DFT-LDA gives mercury(II) hexafluorosilicate [R-3, rhombohedral] a volume of 11.7 Å³ per atom.
BEEF-vdW predicts that CSi2Sn [Fmm2, orthorhombic] ((010)-plane biaxial strain: +3%) has a lowest optical phonon at the zone centre (negative if imaginary) of 139.2 cm⁻¹.
DFT-LDA predicts that 4H-germanium (P63/mmc symmetry prior to optimization) has a volume of 22.6 Å³ per atom. Measurements on Ge (Fd-3m) find a volume of 22.63 Å³/atom (298 K, diffraction).
GGA-PBEsol predicts that CLa2N2O2 [P-3m1, trigonal] has a volume of 16.2 Å³ per atom.
GFN1-xTB (tight binding) gives AlAs3B3N [Pm, monoclinic] a volume of 13.4 Å³ per atom.
r²SCAN predicts that AgIn4Pd2Sr [Immm, orthorhombic] has a theoretical band gap of 0.00 eV.
GGA-PBEsol gives Cs2CdO2 [I4/mmm] a formation energy of -1.11 eV per atom.
MACE-MPA-0 (machine-learned potential) predicts that AgKO4Zn3 [Cm, monoclinic] ((010)-plane biaxial strain: +2.4%) (remark: without LO-TO splitting) has a highest zone-center phonon of 504 cm⁻¹.